B2 OsAl: calculated and measured properties

### Density
| source | value | notes |
|---|---|---|
| PBEsol | 13.43 g/cm³ | calculated |
| r2SCAN | 13.4 g/cm³ | calculated |
| r2SCAN-L | 13.28 g/cm³ | calculated |
| r2SCAN+rVV10 | 13.48 g/cm³ | calculated |
| PBE | 13.12 g/cm³ | calculated |
| experiment | 13.288 g/cm³ | X-ray |

### Lattice constant a
| source | value | notes |
|---|---|---|
| PBEsol | 2.995 Å | calculated |
| r2SCAN | 2.997 Å | calculated |
| experiment | 3.001 Å | - |
| experiment | 3 Å | CsCl type, 298 K |
| experiment | 2.999 Å | B2 |
| experiment | 3.005 Å | CsCl type |

### Formation energy
| source | value | notes |
|---|---|---|
| the RPA on formation and cohesion (on PBEsol's orbitals) | -0.35 eV/atom | calculated |
| r2SCAN | -0.444 eV/atom | calculated |
| PBEsol | -0.384 eV/atom | calculated |
| LDA | -0.391 eV/atom | calculated |
| SevenNet-l3i5 (machine-learned potential) | -0.417 eV/atom | calculated |
| r2SCAN-L | -0.413 eV/atom | calculated |
| optB88-vdW | -0.376 eV/atom | calculated |
| PBE | -0.368 eV/atom | calculated |
| r2SCAN+rVV10 | -0.42 eV/atom | calculated |
| experiment | -77 kJ/mol, or -0.399 eV/atom | formation enthalpy, powder, direct synthesis calorimetry |

### Superconducting temperature
| source | value | notes |
|---|---|---|
| Eliashberg theory (on r2SCAN's linear response, with PBEsol's spin-orbit correction), by isotropic Eliashberg theory | 0.7 K | calculated |
| isotropic Eliashberg theory in PBEsol | 0.5 K | calculated |
| anisotropic Eliashberg theory in PBEsol | 0.6 K | calculated |
| experiment | 0.39 K | - |

### Band gap
| source | value | notes |
|---|---|---|
| r2SCAN+rVV10 | 0.00 eV | calculated |
| LAK | 0.00 eV | calculated |
| vdW-DF-C09 | 0.00 eV | calculated |
| LDA | 0.00 eV | calculated |
| PBE | 0.00 eV | calculated |
| r2SCAN | 0.00 eV | calculated |
| r2SCAN-L | 0.00 eV | calculated |
| EV93 | 0.00 eV | calculated |
| PBEsol | 0.00 eV | calculated |
| HSEsol | 0.00 eV | calculated |
| optB88-vdW | 0.00 eV | calculated |
| rSCAN | 0.00 eV | calculated |
| WC | 0.00 eV | calculated |
| HSE06 | 0.00 eV | calculated |
| experiment | 0 eV | a metal, no gap |